Calculated properties

WSnLi6S8 in P-42m / DFT-PBE / density: 2.215 g/cm^3 / ⟨dNN⟩: 2.376 Å / lattice parameter a: 6.113 Å / unit cell dimension c: 12.05 Å / average nearest-neighbor distance at the 4-coordinate Sn site: 2.407 Å
Al3SbAs2 in P3m1, -3% biaxial strain in the (0001) plane / DFT-PBE / strain component in the direction normal to (0001): 1.543 %
MgSnO2, 2D sheet / DFT-PBEsol / theoretical band gap Eg: 2.59 eV
MoRu in P4/mmm, on the lattice of MoCu / DFT-PBEsol / theoretical band gap Eg: 0.00 eV [experiment: unstrained Mo0.5Ru0.5 (alloy): band gap 0 eV (a metal, no gap)]
cubic GaAs, ε_biax = -2% in the (001) plane / DFT-PBE / density: 5.125 g/cm^3 / ⟨dNN⟩: 2.479 Å / minimum first-shell coordination distance d_min of Ga: 2.479 Å / largest Ga–ligand distance in the first coordination shell: 2.479 Å / strain component in the direction normal to (001): 1.734 % [experiment: unstrained GaAs (zincblende, F-43m): density 5.316 g/cm³ (300 K)]
LiH2OCl in Cmcm, ε_biax = -0.75% in the (100) plane / PBE+D3 (remark: doubtful) / hole effective mass mh* harmonically averaged over directions: 1.635 m0
ZrTi2PbS6 in P4/mmm / DFT-PBE (remark: doubtful) / N(E) within ~0.2 eV of EF: 0.603 states/eV per atom
W3SO12 in Pmmm / MACE-MPA-0 (machine-learned potential) (remark: without LO-TO splitting) / maximum zone-center phonon frequency (no LO-TO splitting): 989 cm⁻¹
Co2Ti in P63/mmc / rVV10 / N(E) within ~0.4 eV of EF: 1.394 states/eV per atom / spin polarization near the Fermi level: -9.08 % / largest atomic spin magnetic moment: 0.529 μB
anatase TiO2, +2% uniaxial deformation along [001] / DFT-PBE (remark: without LO-TO splitting) / maximum zone-center phonon frequency (no LO-TO splitting): 610 cm⁻¹ [experiment: unstrained TiO2 (anatase, I41/amd): highest zone-centre phonon 639 cm⁻¹ (powder, Raman)]
GeBi2STe3 in R3m / DFT (LDA) / average volume per atom: 28.7 Å³ per atom
In2SrSe4 in Cccm / PBEsol+D3(BJ) / electron effective mass: 0.19 m0
ZrHfO4 in Pc, ε_biax = -1.6% in the (001) plane / PET-OMAD-S (machine-learned potential) / strain energy Es: 6.673 meV per atom / half-trace of the in-plane stress tensor (compression negative): -5.995 GPa
AlGa2N3 in Cmc21 / PET-OMat-S+D3(BJ) (machine-learned potential) / average volume per atom: 11.1 Å³ per atom
NbTi4N5 in C2/m, +1% uniaxial deformation along [100] / DFT-PBE / average volume per atom: 9.9 Å³ per atom
HgCdSTe in P3m1, +0.5% uniaxial deformation along [0001] / PBE0 / theoretical band gap Eg: 0.52 eV